formula & space group & case & functional & result & experimental value \\
\hline
B1 MnO & - & - & r2SCAN+U & formation energy -2.0 eV/atom & formation enthalpy = -385.2 kJ/mol (powder, tabulated thermochemical value) \\
stannite-type CdCu$_2$SiTe$_4$ & - & - & HSE06+D3 & formation energy -0.2 eV/atom & - \\
GeO$_4$Ti & Cmmm & temperature: 300, grain: 20 & Boltzmann equation in PET-MAD, on a structure that the potential relaxed and DFT didn't & share of the lattice thermal conductivity that is tunnelling between modes at 300 K by the Boltzmann equation in a learned potential 2.90 %; share of the heat-carrying phonons' scattering that is by four-phonon collisions at 300 K by the Boltzmann equation in a learned potential 6.6 %; free path beyond which half of the heat is carried at 300 K by the Boltzmann equation in a learned potential 20.8 nm; lattice thermal conductivity along a at 300 K by the Boltzmann equation in a learned potential 15.51 W/(m K); lattice thermal conductivity along b at 300 K by the Boltzmann equation in a learned potential 12.80 W/(m K); lattice thermal conductivity along c at 300 K by the Boltzmann equation in a learned potential 25.27 W/(m K) & - \\
NO$_3$Ti$_4$ & Pm$\bar{3}$m & - & r2SCAN meta-GGA & least plasma energy over polarisations 6.51 eV; ratio of the second-greatest to the greatest of the three principal plasma energies 1; share of sunlight that a flat surface absorbs 17 %; transmittance of daylight through a film 10 nm thick 40 %; plasmonic quality −ε1/ε2 at 633 nm 1.93; reflectance at 633 nm 82 % & - \\
GeNi$_3$O$_8$ & R$\bar{3}$m & - & r2SCAN meta-GGA & formation energy -1.1 eV/atom & - \\
AgCa$_2$CuO$_4$ & Cmce & - & r2SCAN meta-GGA & formation energy -1.9 eV/atom & - \\
F$_9$Li$_5$Mg$_2$O$_2$Sr$_2$ & P4mm & - & r2SCAN meta-GGA & volume 11 Å³/atom & - \\
Na14Cu7Ti5Sn2O28 & C2/m & - & r2SCAN+U & bulk modulus 111 GPa & - \\
Hg$_2$MoS$_2$Se$_6$W$_3$ & P$\bar{3}$m1 & - & HSE06 hybrid DFT & computed least direct gap 0.69 eV & - \\
Na2LaSbS4 & C2 & - & HSE06 hybrid DFT & computed band gap 2.0 eV & - \\
CdCl2 & R-3m & (0001) surface & r2SCAN+rVV10 & surface energy 0.1 J/m2 & - \\
O$_6$TiV$_2$Zr & R3 & - & r2SCAN+U & volume 11 Å³/atom & - \\